[DFT-LDA] InGaS2 (P3m1): V/N = 23 Å^3/atom
[PET-MAD-S 1.6 (machine-learned potential)] Al6N5P (P3m1), -2% biaxial strain in the (0001) plane: V/N = 11 Å^3/atom
[DFT (PBEsol)] ScBN2 (Amm2, orthorhombic): V/N = 10 Å^3/atom
[rev-vdW-DF2] KSbO2 (R-3m): V/N = 17 Å^3/atom
[r2SCAN meta-GGA] Ba2ZrTiO6 (P4/mmm, tetragonal): V/N = 14 Å^3/atom
[r2SCAN meta-GGA] K3NaCr2O8 (P-3m1): V/N = 16 Å^3/atom [experiment: volume 15.96 Å³/atom (diffraction)]
[DFT-LDA] VWO4 (Cmmm, orthorhombic), under 5 GPa (remark: doubtful): V/N = 10 Å^3/atom
[DFT (PBE)] PtPd3CuAl3 (P4mm, tetragonal), under biaxial strain of -1.2% in the (100) plane: V/N = 14 Å^3/atom